Calculated properties

Crystal, Space group, Case, Theory, Remark, Electron work function [eV], lab value
(001) NiAl5 surface, "P2/m, No. 10", film thickness 19.7 Å, DFT-PBEsol, "doubtful: the cells may differ in a second way, such as a distortion that only some of them made, so their differences needn't come from the stated change", 4.1, -
(101) CuO surface, "P42/mmc, No. 131", film thickness 15.1 Å, DFT-PBEsol, -, 5.4, "CuO (tenorite, C2/c): work function 5.3 eV"
(001) HfNbO4 surface, "I41/a, No. 88", film thickness 10.4 Å, DFT-r2SCAN, -, 3.7, -
(100) TiTaGe2Si2 surface, "C2, No. 5", film thickness 4.2 Å, DFT-r2SCAN, -, 4.3, -
(100) D023 ZrAl3 surface, "I4/mmm, No. 139", film thickness 10.0 Å, DFT-PBEsol, -, 4.3, "ZrAl3 (phase not stated): work function 3.31 eV (1400 K, approximate)"
MoReS4, "Pm, No. 6", "2D form, 1 monolayer", rev-vdW-DF2, -, 4.7, -
(001) rock-salt TaC surface, -, film thickness 8.9 Å, MS2, -, 3.5, "work function 4.3 eV ((001) face, experiment quoted from Aizawa)"
(010) TiWAl4 surface, "Amm2, No. 38", film thickness 5.8 Å, r2SCAN+SOC, -, 4.3, -
(001) Al surface, -, film thickness 10.0 Å, DFT (LDA), -, 4.4, "work function 4.41 eV (fcc, (001) face)"
HfZrN2, P4/mmm, "(110) surface, 4.5 Å film", optB88-vdW, -, 3.0, -
(11-20) ordered Ta0.5Nb0.5N surface, "P-6m2, No. 187", film thickness 5.9 Å, DFT-PBEsol, -, 4.0, -
(11-20) GeSiCSn surface, "R3m, No. 160", film thickness 5.7 Å, DFT-PBEsol, -, 4.9, -
NiCu, -, "slab model of the (11-20) surface, roughly 7 Å in thickness, a {110} face of the cubic parent, outermost copper substituted with ruthenium", DFT-PBEsol, -, 4.6, -
TaMo3N4, -, "slab model of the (10-10) surface, around 7 angstroms thick, outermost nitrogen swapped out for arsenic", DFT-PBE, -, 5.0, -
(100) GaSb surface, "I-4m2, No. 119", film thickness 13.9 Å, RPBE+D3, -, 4.0, "GaSb (F-43m): work function 4 eV (single crystal, (100) face, p-type)"
BaSi, Cmcm, "(100) surface, 9.9 Å film", DFT-PBE, -, 2.6, -
(001) C54-TiSi2 surface, -, film thickness 10.7 Å, BLYP, -, 3.4, TiSi2 (Fddd): work function 4 eV (approximate mid-value of reported values)
FeS, -, sheet, WC, -, 4.9, -
(111) Fe3Ge surface, "Pm-3m, No. 221", film thickness 6.2 Å, DFT-PBE, -, 4.7, -
(11-20) TlBi2 surface, "P6/mmm, No. 191", film thickness 14.4 Å, DFT-r2SCAN, -, 3.9, -
MoSTe, "R3m, No. 160", "2D form, 3 ML", RPBE, doubtful, 3.2, -
(11-20) RuRh surface, "R-3m, No. 166", film thickness 5.3 Å, PW91, -, 4.7, -
(110) CsCl-type TiZn surface, -, film thickness 11.0 Å, DFT-PBEsol, -, 4.3, -
CaFe2P2, -, "slab model of the (101) surface, with a thickness of about 7 Å", DFT-PBE, doubtful, 4.6, -